Compound; Symmetry; Case; measured; Functional; Volume [Å³/atom]
ordered In0.375Ga0.625N; P3m1, no. 156; -; -; PET-MAD-S 1.6 (machine-learned potential); 12.9
eta-AuSn4; Ccce; -; AuSn4 (Aea2): volume 24.84 Å³/atom (diffraction); PBE; 26.3
SbGaAl6N8; Pm, no. 6; -; -; PBEsol; 11.3
EuSiN2; P3m1, no. 156; -; -; PBEsol; 13.5
Bi2RuFeO6; R3, no. 146; -; -; PBEsol; 12.1
half-Heusler HoAuSn; -; -; volume 24.22 Å³/atom (diffraction); PBEsol; 24.7
ordered Si0.5Ge2.5P4; Pm, no. 6; -; -; PBEsol; 22.2
HfZrO4; P-4m2; -3% biaxial strain in the (001) plane; -; PET-OMat-S (machine-learned potential); 10.9
Ga2AlP3; Imm2, no. 44; -; -; LDA; 19.7
double perovskite caesium silver indium bromide; Fm-3m, no. 225; under 1.5 GPa; -; PBEsol; 31.1
TaNbCN; Pmm2, no. 25; ε_biax = +2.4% in the (010) plane; -; r²SCAN; 11.5
KH; Fm-3m; -; volume 23.15 Å³/atom (diffraction); MACE-MPA-0 (machine-learned potential); 22.6
ordered Sn0.25Ge0.75; P-4m2, no. 115; ε_[110] = +1%, uniaxial; -; PBEsol; 25.7
ordered Mg0.5Zn0.5O; P3m1, no. 156; ε_[0001] = +1.5%, uniaxial; -; vdW-DF-C09; 12.0
ordered CuTe0.5Se0.5; P3m1, no. 156; -; -; MACE-MPA-0 (machine-learned potential); 22.3
Ca2P; R-3m, no. 166; -; -; LDA; 32.1